Al3IrNiRu (P4mm, No. 99) by MACE-MPA-0 (machine-learned potential) → elastic constant C44 110.4 GPa, Poisson's ratio (Hill average) 0.269, longitudinal speed of sound in a polycrystal 6.117 km/s, transverse speed of sound in a polycrystal 3.437 km/s, elastic Debye temperature 482.6 K
Mo4S7Se (R3m) by SevenNet-l3i5 (machine-learned potential) → elastic constant C44 8.11 GPa
As3HfSeZr (P4mm, No. 99) by PET-OMat-S (machine-learned potential) → elastic constant C44 56.31 GPa
AlAs2In2P5 (R3m, No. 160) by GFN1-xTB (tight binding) → elastic constant C44 26.67 GPa, Poisson's ratio (Hill average) 0.341, longitudinal speed of sound in a polycrystal 4.107 km/s, transverse speed of sound in a polycrystal 2.015 km/s, elastic Debye temperature 240.6 K
ordered ScIn0.5Ga0.5Se3 (R3, No. 146) by SevenNet-l3i5 (machine-learned potential) → elastic constant C44 9.27 GPa, Poisson's ratio (Hill average) 0.340, longitudinal speed of sound in a polycrystal 3.257 km/s, transverse speed of sound in a polycrystal 1.602 km/s, elastic Debye temperature 182.8 K
Al6GaP7 (I-4m2, No. 119) by PET-OMat-S+D3(BJ) (machine-learned potential) → elastic constant C44 62.34 GPa, Poisson's ratio (Hill average) 0.267, Vickers hardness (empirical estimate) 7.222 GPa, longitudinal speed of sound in a polycrystal 7.572 km/s, transverse speed of sound in a polycrystal 4.267 km/s, elastic Debye temperature 518.5 K
trigonal tellurium (P3_121, No. 152) by optB88-vdW → elastic constant C44 33.89 GPa, Poisson's ratio (Hill average) 0.243, longitudinal speed of sound in a polycrystal 2.868 km/s, transverse speed of sound in a polycrystal 1.672 km/s, elastic Debye temperature 169.3 K; vs measured: C44 31.8 GPa (single crystal), Poisson's ratio 0.33 (hexagonal), longitudinal speed of sound 2610 m/s, or 2.61 km/s, transverse speed of sound 1.41 km/s (polycrystal, 98% dense, ultrasonic pulse-echo), Debye temperature 153 K (low temperature limit)
La2BiAlO6 (R-3) by SevenNet-l3i5 (machine-learned potential) → elastic constant C44 32.71 GPa, Poisson's ratio (Hill average) 0.334, longitudinal speed of sound in a polycrystal 4.822 km/s, transverse speed of sound in a polycrystal 2.408 km/s, elastic Debye temperature 332.8 K
ordered GaTe0.5S0.5 (R-3m, No. 166) by MACE-MPA-0 (machine-learned potential) → elastic constant C44 26.69 GPa
In3P2As (P3m1) by PBE+D3(BJ) → elastic constant C44 25.19 GPa, Poisson's ratio (Hill average) 0.295, Vickers hardness (empirical estimate) 4.366 GPa, longitudinal speed of sound in a polycrystal 4.467 km/s, transverse speed of sound in a polycrystal 2.409 km/s, elastic Debye temperature 267.8 K
Mg4ZnO5 (I4/mmm) by rigid-ion Morse (force field) → elastic constant C44 108.4 GPa, Poisson's ratio (Hill average) 0.251, longitudinal speed of sound in a polycrystal 8.510 km/s, transverse speed of sound in a polycrystal 4.910 km/s, elastic Debye temperature 768.1 K
CdHg3S2Se2 (P3m1) by PET-OMAD-S (machine-learned potential) → elastic constant C44 11.81 GPa
ordered Sn0.25Si0.75C (R3m, No. 160) by SevenNet-0 (machine-learned potential) → elastic constant C44 2.69 GPa, Poisson's ratio (Hill average) 0.329
NiW (R-3m, No. 166) by EAM (force field) → elastic constant C44 42.05 GPa, Poisson's ratio (Hill average) 0.397, longitudinal speed of sound in a polycrystal 3.545 km/s, transverse speed of sound in a polycrystal 1.464 km/s, elastic Debye temperature 202.7 K
HfZrTiN3 (P3m1) by PET-OMat-S (machine-learned potential) → elastic constant C44 168.1 GPa, Poisson's ratio (Hill average) 0.254, longitudinal speed of sound in a polycrystal 6.985 km/s, transverse speed of sound in a polycrystal 4.011 km/s, elastic Debye temperature 593.2 K
AlCuNi (P3m1, No. 156) by EAM (force field) (remark: doubtful: it relaxed to a cell whose proportions differ from the given one's by over 8%) → elastic constant C44 20.82 GPa, Poisson's ratio (Hill average) 0.336, longitudinal speed of sound in a polycrystal 3.979 km/s, transverse speed of sound in a polycrystal 1.978 km/s, elastic Debye temperature 280.3 K